Calculated properties

In$_{3}$GaAl$_{2}$N$_{6}$ in #8, +1% isotropic strain within the (100) plane; DFT (PBE); volume 13.5 Å³/atom
BaPbV$_{2}$Se$_{6}$ in #187; PET-OMat-S (machine-learned potential); volume 24.8 Å³/atom
InB$_{3}$N$_{2}$As$_{2}$ in #25; DFT-LDA; volume 13.9 Å³/atom
BaSrTi2O6 in P4mm, +1.6% biaxial strain in the (001) plane; r2SCAN meta-GGA; volume 12.6 Å³/atom
Ba2Ti2N3F3 in Cm, +1.6% biaxial strain in the (010) plane; PET-MAD-S 1.6 (machine-learned potential); volume 14.8 Å³/atom
Ga$_{5}$AlAs$_{6}$ in #156; GFN1-xTB (tight binding); volume 23.7 Å³/atom
GeSb$_{2}$Se$_{4}$ in #119; PET-OMat-S (machine-learned potential); volume 26.8 Å³/atom
L12 NdPt$_{3}$; DFT (PBEsol); volume 17.3 Å³/atom; vs experimental value: volume = 16.72 Å³/atom (diffraction)